First-principles data

Formula, Symmetry, Case, Functional, Remark, Result, measured
zinc-blende HfC, F-43m, -, MS2, -, computed direct band gap 0.379 eV, -
ZrTiO4, P-4m2, at 2 GPa, GGA-PBE, -, lattice parameter a 3.504 Å; c-axis lattice parameter 5.238 Å; theoretical density 5.243 g/cm^3; average nearest-neighbour interatomic distance 1.988 Å; minimum first-shell distance around Ti 1.959 Å; distance from Ti to its farthest first-shell neighbor 1.959 Å, "ZrTiO4 (orthorhombic, Pbcn) at ambient pressure: density 5.15 g/cm³ (theoretical density from unit cell)"
WCrSb2Cl2, P-6m2, -, SCAN, -, N(E) within ~0.2 eV of EF 0.859 states/eV per atom; DOS spin polarization near EF 51.17 %; largest local magnetic moment (spin contribution) 3.781 Bohr magnetons, -
ordered Hg0.5Zn0.5, #187, -, GGA-PBEsol, without LO-TO splitting, highest-frequency Γ mode without LO–TO splitting 161 1/cm, -
SnSe, -, "ultrathin sheet, +4.5% in-plane biaxial strain", HSE06, "doubtful: the k-points may have missed a band edge, or a crossing of bands", computed band gap 1.56 eV, -
Na3PO4, #121, constrained to the Na3VO4 lattice, r²SCAN, -, computed band gap 4.08 eV, -
InGa4AlP6, #8, +1.5% (100) biaxial strain, GGA-PBEsol, -, conduction-band effective mass 0.31 m_e, -
RbCuO, #139, -, GGA-PBEsol, -, E_f -0.98 eV/atom, -
ZnTe, -, +2% (001) biaxial strain, SevenNet-0 (machine-learned potential), -, strain energy per atom 3.242 meV atom⁻¹; average in-plane stress (σxx + σyy)/2 (tensile > 0) 0.870 GPa, -
ordered Sn0.5Ge0.5, #44, -, GGA-PBEsol, -, E_f 0.05 eV/atom, -
ordered MoSe0.5Te1.5, -, ultrathin sheet, optB88-vdW, doubtful, conduction band minimum below the vacuum level 3.82 eV, -
tetragonal perovskite PbTiO3, -, +2.4% (001) biaxial strain, GGA-PBEsol, doubtful, lowest zone-center optical phonon frequency (negative if imaginary) -50.71 1/cm, -
BePbF4, Pnma, -, LAK, -, conduction-band effective mass 0.78 m_e, -
MnMoN2, P-6m2, at 3 GPa, GGA-PBEsol, -, volume change -0.887 %, -
Mo6NiSe8, #148, -, MACE-MPA-0 (machine-learned potential), -, E_f -0.42 eV/atom, -
ordered Mg0.4Zn0.6O, #166, P = 6 GPa, LDA, -, cell volume per atom 9.0 Å3/atom, -
cubic BaFeO3, -, +1% (001) biaxial strain, GGA-PBEsol, -, N(E) within ~0.2 eV of EF 0.216 states/eV per atom; DOS spin polarization near EF -14.09 %; largest local magnetic moment (spin contribution) 2.742 Bohr magnetons; strain energy per atom 2.062 meV atom⁻¹; average in-plane stress (σxx + σyy)/2 (tensile > 0) 2.658 GPa, -
Mo2S3Te, P-3m1, -, PBE+D3(BJ), -, E_f -0.77 eV/atom, -
La2TaSbO8, #8, +1% (010) biaxial strain, GGA-PBEsol, -, lattice parameter a 14.79 Å; lattice parameter b 3.939 Å; c-axis lattice parameter 5.650 Å; theoretical density 7.151 g/cm^3; average nearest-neighbour interatomic distance 2.033 Å; minimum first-shell distance around O 1.897 Å, -
rocksalt LiCl, #225, +3% (110) biaxial strain, r²SCAN, -, lowest zone-center optical phonon frequency (negative if imaginary) 123.1 1/cm; average electronic part of the relative permittivity 2.772; isotropically averaged refractive index n(λ → ∞) 1.665, "unstrained LiCl (Fm-3m): electronic permittivity 2.78; unstrained LiCl (NaCl type, Fm-3m): refractive index 1.662 (at 589 nm, 291 K)"
NaVPO5, #15, spin-restricted, r²SCAN, -, lattice parameter a 6.523 Å; lattice parameter b 8.446 Å; c-axis lattice parameter 6.891 Å; theoretical density 3.560 g/cm^3; average nearest-neighbour interatomic distance 1.693 Å, -
CoNiAl2, #123, -2.4% (110) biaxial strain, GGA-PBE, -, N(E) within ~0.2 eV of EF 0.601 states/eV per atom; mean Fermi velocity ⟨vF⟩ 4.078 10⁵ m/s; DOS spin polarization near EF 6.15 %; largest local magnetic moment (spin contribution) 0.131 Bohr magnetons; strain energy per atom 3.855 meV atom⁻¹, -
ZrOSe, F-43m, -, SCAN, -, computed band gap 1.28 eV, -
TbAs, Fm-3m, -, r²SCAN, -, magnetic moment per atom 3.00 μ_B/atom, -
Mn2FePd9, P4/mmm, -, LDA, -, computed band gap 0.00 eV, -
LaLuF6, #10, -, SevenNet-l3i5 (machine-learned potential), without LO-TO splitting, highest-frequency Γ mode without LO–TO splitting 448 1/cm, -
AgNiAl2, #187, -, EAM (force field), doubtful: it relaxed to a cell whose proportions differ from the given one's by over 8%, bulk modulus B 103 GPa, -
HfTi2VO8, P-4m2, +1.2% biaxial strain in the (001) plane, GGA-PBEsol, -, lattice parameter a 3.856 Å; c-axis lattice parameter 9.539 Å; theoretical density 5.305 g/cm^3; average nearest-neighbour interatomic distance 1.952 Å; minimum first-shell distance around V 1.905 Å; distance from V to its farthest first-shell neighbor 1.947 Å, -
AlSb, #59, +0.8% (100) biaxial strain, GGA-PBE, without LO-TO splitting, highest-frequency Γ mode without LO–TO splitting 197 1/cm, unstrained AlSb (F-43m): highest zone-centre phonon 319 cm⁻¹ (infrared reststrahlen reflectivity)
InGa2N3, #119, -2% axial strain in the [001] direction, GGA-PBE, -, cell volume per atom 13.3 Å3/atom, -
CdZn2Te3, #20, "(100) biaxial strain, ε∥ = +2.25%, ε⊥ = 0", revPBE+D3, -, conduction-band effective mass 0.08 m_e, -
Sc2InN3, #12, "44% unlike-species pairs, C2/m ordering", GGA-PBEsol, -, lattice parameter a 10.56 Å; lattice parameter b 3.221 Å; c-axis lattice parameter 9.077 Å; theoretical density 5.859 g/cm^3; average nearest-neighbour interatomic distance 2.230 Å; lattice parameter β (conventional cell) 115.0 deg, -